intermetallic Ti3Mn3FePd9 (P-3m1, no. 164); DFT (r2SCAN) (remark: the magnetic order is undecided); largest site-resolved magnetic moment 3.87 μ_B; spontaneous magnetization 0.00 T; modulus of the electron spin polarization P(E_F) 0.00 %; energy of the lowest non-ferromagnetic order relative to the ferromagnetic state -3 meV per magnetic atom
BiSc3Te6 (P4/mmm); r²SCAN+rVV10; net magnetization 0.00 μB per atom
intermetallic Fe2Pd2Pt (I4/mmm, no. 139); r²SCAN with spin-orbit coupling, self-consistent; self-consistent r2SCAN magnetocrystalline anisotropy constant K 3.44 MJ/m³; MCA energy per magnetic atom calculated self-consistently with r²SCAN 0.755 meV
SrLaFe3O7 (Cmm2); r²SCAN+U; K_0 92 GPa
rubidium titanium telluride RbTiTe2 (C2/c, no. 15), (130) face; DFT (r2SCAN); surface energy γ 0.14 J m⁻²
LuGa3 (I4/mmm); DFT (r2SCAN); formation energy from the elements -0.41 eV atom⁻¹; vs experiment: LuGa3 (Pm-3m): formation enthalpy -209 kJ/mol, or -0.541 eV/atom (high-temperature direct synthesis calorimetry)
RbGdRuH6 (F-43m); hybrid DFT (HSE06); calculated bandgap energy 3.32 eV
BiSbSe3 (P2_1/m, no. 11); r²SCAN+rVV10; G-modulus 15 GPa; Young's modulus 38 GPa
Sb4As2Te3 (P-3m1, no. 164); r²SCAN+D4; atomic volume 29.6 A^3/atom
Sr4Ca4Ti3Ge5O24 (I4_1/a, no. 88); DFT (r2SCAN); formation energy from the elements -2.85 eV atom⁻¹
K2MnCl6 (potassium hexachloromanganate(IV)) (Fm-3m, no. 225); hybrid DFT (HSE06); calculated bandgap energy 2.18 eV
cobalt rhodium germanide CoRhGe (Pnma, no. 62); DFT (r2SCAN); net magnetization 0.50 μB per atom
lutetium ruthenium oxide Lu2RuO5 (C2/m, no. 12); DFT (r2SCAN); formation energy from the elements -2.85 eV atom⁻¹
cubic antiperovskite Ca3SnO; r²SCAN+rVV10; crystal density 3.83 g cm⁻³; signed distance to the hull of all other phases (positive above) -68 meV per atom; E_coh per atom 4.44 eV atom⁻¹
1T-TiTe2 (P-3m1); optB86b-vdW; net magnetization 0.00 μB per atom
MgPtMoO6 (P-1); DFT (r2SCAN); formation energy from the elements -1.75 eV atom⁻¹